{"compound": "hafnium palladium silicide HfPdSi", "space_group": "Pnma", "method": "DFT (r2SCAN)", "crystal density [g cm⁻³]": 10.81, "decomposition energy (negative if stable) [meV atom⁻¹]": -82, "cohesive energy [eV per atom]": 6.02, "DOS at the Fermi level [per eV per atom]": 0.06}
{"compound": "CrAs", "space_group": "P4/nmm", "measured": "CrAs (Pnma): volume 15.57 Å³/atom (diffraction)", "method": "r²SCAN+rVV10", "cell volume per atom [Å³ per atom]": 16}
{"compound": "molybdenum manganese aluminum germanide MoMnAl2Ge2", "space_group": "C2", "method": "DFT (r2SCAN)", "net magnetic moment μ [μB/atom]": 0.0}
{"compound": "(101) Ti4MnInGaAl surface", "space_group": "Pmmm", "method": "DFT (r2SCAN)", "surface energy [J/m2]": 1.7}
{"compound": "Co3O2(TeO3)", "space_group": "P1", "method": "r²SCAN+U+rVV10", "site magnetic moment (max.) [μB]": 2.61, "μ_0M_s [T]": 0.08, "energy change from FM to the most stable non-FM ordering [meV per magnetic atom]": -41}
{"compound": "Ge2Nb2O9", "space_group": "C2/c", "system": "NSP calculation", "method": "r²SCAN+rVV10", "cell volume per atom [Å³ per atom]": 11}
{"compound": "AlMoO3(PO4)", "space_group": "P2_13", "method": "r²SCAN+rVV10", "crystal density [g cm⁻³]": 3.26, "decomposition energy (negative if stable) [meV atom⁻¹]": 41, "cohesive energy [eV per atom]": 5.85}
{"compound": "Sr2Zn2(SO4)3S", "space_group": "P-1", "system": "NSP calculation", "method": "DFT (r2SCAN)", "cell volume per atom [Å³ per atom]": 14}
{"compound": "LaCr3", "space_group": "I4/mmm", "method": "DFT (r2SCAN)", "remark": "the magnetic order is undecided", "site magnetic moment (max.) [μB]": 3.16, "μ_0M_s [T]": 0.00, "modulus of the electron spin polarization P(E_F) [%]": 0.00}
{"compound": "BaHgGe2O6", "space_group": "P21/c", "method": "DFT (r2SCAN)", "ΔH_f [eV per atom]": -1.8}
{"compound": "magnesium selenide", "space_group": "P4/nmm", "system": "NSP calculation", "measured": "MgSe (phase not stated): formation enthalpy -65.2 kcal/mol (298 K)", "method": "DFT (r2SCAN)", "ΔH_f [eV per atom]": -1.3}
{"compound": "Ni2PdSnO5", "space_group": "Cm", "method": "r²SCAN+U+rVV10", "crystal density [g cm⁻³]": 6.33, "decomposition energy (negative if stable) [meV atom⁻¹]": 230}
{"compound": "ruthenium silver germanide Ru2AgGe", "space_group": "P-1", "method": "DFT (r2SCAN)", "net magnetic moment μ [μB/atom]": 0.0}
{"compound": "MnBe3 intermetallic", "space_group": "Pmmn", "system": "double counting: fixed, bands: pbesol, kelvin: 600", "method": "PBEsol+DMFT at 600 K with a fixed double counting", "smaller of the magnetic-ion shares of the valence and conduction band edge states in DMFT, taken as 0 when no gap exists or a wide band sets it [%]": 0.00, "DMFT lasting moment m averaged over the Mn sites [μB]": 1.20}
{"compound": "Ti5MoAl2", "space_group": "Amm2", "method": "DFT (r2SCAN)", "ΔH_f [eV per atom]": -0.3}
{"compound": "Ba4CuInBi4 intermetallic", "space_group": "Pna2_1", "method": "DFT (r2SCAN)", "cell volume per atom [Å³ per atom]": 40}